Simulation summary

When D03 triiron silicide is calculated with r2SCAN meta-GGA, the density of states within about 0.2 eV of the Fermi energy is 0.699 states/eV per atom, the avg. Fermi velocity v_F is 4.188 10⁵ m/s, the DOS spin polarization near E_F is -40.26 % and the largest single-site spin moment (m_max) is 2.641 Bohr magnetons. As measured, it has an ordered moment of 1.35 μB (DO3 ordered, for Fe, polarized neutron diffraction).
When AlIn2GaAsP3 [Cm] is calculated with GFN1-xTB (tight binding), the cell volume per atom is 23.9 Å³ per atom.
When Br4 Li1 Na3 [#215] is calculated with r2SCAN+D3(BJ), the cell volume per atom is 31.6 Å³ per atom.
We ran DFT (PBEsol) on Ca1 O6 Sr1 Ti2 [#121] and found that its ΔH_f is -3.27 eV atom⁻¹.
We ran HSE06@PBE on a free-standing 2D crystal of antimony(III) telluride (Sb2Te3) [#62] (2 ML) and found that its calculated E_gap is 0.84 eV. Measurements on bulk Sb2Te3 (tetradymite, R-3m) find a band gap of 0.3 eV (298 K).
When Ge6 Hf3 Ni7 Zr1 [#166] is calculated with SevenNet-l3i5 (machine-learned potential), the cell volume per atom is 14.2 Å³ per atom.
When P_S (site 2 of 2) in S1 Se1 Zn2 [#156] (with 25% phosphorus) is calculated with DFT-LDA, the a-axis length is 3.820 Å, the lattice constant c is 12.76 Å, the ⟨d_NN⟩ (dopant site, 4-fold coordination) is 2.337 Å and the atomic volume change ΔΩ/Ω_0 is 0.018 %.
When In2 N1 P1 [#156] is calculated with PET-OMAD-S (machine-learned potential), the ΔH_f is 0.06 eV atom⁻¹.